Simulation summary

DFT (PBEsol) predicts that ZrTa7 (P4/mmm) (remark: without LO-TO splitting) has a top zone-centre optical mode of 188 cm-1.
DFT (PBEsol) predicts that Ba2OsBiO6 (R-3) (-1.5% [1-100] uniaxial strain) (remark: not the ground state; doubtful: the cells may differ in a second way, such as a distortion that only some of them made, so their differences needn't come from the stated change; without LO-TO splitting) has a top zone-centre optical mode of 716 cm-1.
PET-OMat-S (machine-learned potential) predicts that In4PAs2Sb (P-4m2) (remark: without LO-TO splitting) has a top zone-centre optical mode of 273 cm-1.
SevenNet-0 (machine-learned potential) gives CuPtF6 (R-3) (-2% uniaxial strain along [0001]) (remark: without LO-TO splitting) a top zone-centre optical mode of 518 cm-1.
r2SCAN+D3(BJ) predicts that In2GaTeSe2 (P3m1) (ε = +1.6% along [11-20], all other strain components zero) (remark: without LO-TO splitting) has a top zone-centre optical mode of 256 cm-1.
r2SCAN meta-GGA predicts that GaNbO4 (gallium orthoniobate) (C2/m) ((001)-plane biaxial strain: -0.75%) (remark: without LO-TO splitting) has a top zone-centre optical mode of 921 cm-1.
r2SCAN meta-GGA gives BGaAl3As5 (Imm2) (remark: without LO-TO splitting) a top zone-centre optical mode of 573 cm-1.
PET-OMAD-S (machine-learned potential) predicts that Mg3Y2Sc (P4/mmm) (remark: without LO-TO splitting) has a top zone-centre optical mode of 238 cm-1.
HSE06 hybrid DFT predicts that lithium niobite (LiNbO2) ((10-10)-plane biaxial strain: -1%) (remark: without LO-TO splitting) has a top zone-centre optical mode of 743 cm-1.
PET-OMat-S (machine-learned potential) gives Ti6AgGa (P-6m2) (remark: without LO-TO splitting) a top zone-centre optical mode of 255 cm-1.
DFT (PBEsol) gives LiAgAl2S4 (I-4) (remark: without LO-TO splitting) a top zone-centre optical mode of 436 cm-1.
DFT (PBEsol) gives NiAs-type AlAs (P63/mmc) (remark: without LO-TO splitting) a top zone-centre optical mode of 387 cm-1. Experiment gives AlAs (zinc blende, F-43m) a highest zone-centre phonon of 363 cm⁻¹ (Raman).
rVV10 predicts that Sn2OH2 (C2/m) (remark: without LO-TO splitting) has a top zone-centre optical mode of 1227 cm-1.
DFT (PBEsol) gives MgCd2S3 (Immm) (remark: without LO-TO splitting) a top zone-centre optical mode of 257 cm-1.
DFT (PBEsol) gives Ba4Hf3O10 (I4/mmm) (+0.75% shear deformation between [100] and [001]) (remark: without LO-TO splitting) a top zone-centre optical mode of 709 cm-1.
HSE06+D3 gives H3SBr (R3m) (+3% [1-100] uniaxial strain) (remark: without LO-TO splitting) a top zone-centre optical mode of 2253 cm-1.
HSE06 hybrid DFT predicts that MoPt5 (Cmmm) (on the lattice of FePt5) (remark: without LO-TO splitting) has a top zone-centre optical mode of 195 cm-1.
PET-OMat-S (machine-learned potential) predicts that ordered AlAs0.25Sb0.75 (P3m1) (remark: without LO-TO splitting) has a top zone-centre optical mode of 344 cm-1.
r2SCAN meta-GGA gives SnZrCl6 (R-3) (-0.8% uniaxial strain along [0001]) (remark: without LO-TO splitting) a top zone-centre optical mode of 324 cm-1.
DFT (PBEsol) predicts that Ti2InN (R-3m) (remark: without LO-TO splitting) has a top zone-centre optical mode of 601 cm-1.
MEAM (force field) predicts that Fe2Co (I4/mmm) (external pressure of 8 GPa) (remark: without LO-TO splitting) has a top zone-centre optical mode of 307 cm-1.
HSE06 hybrid DFT gives CaReF6 (R-3) (+1% biaxial strain in the (11-20) plane) (remark: without LO-TO splitting) a top zone-centre optical mode of 667 cm-1.
r2SCAN meta-GGA gives CdSiCl6 (R-3) (remark: without LO-TO splitting) a top zone-centre optical mode of 368 cm-1.
DFT (PBEsol) predicts that Y2ScPt6Pd3 (C2/m) (+1.5% biaxial strain in the (010) plane, other dimensions held) (remark: without LO-TO splitting) has a top zone-centre optical mode of 209 cm-1.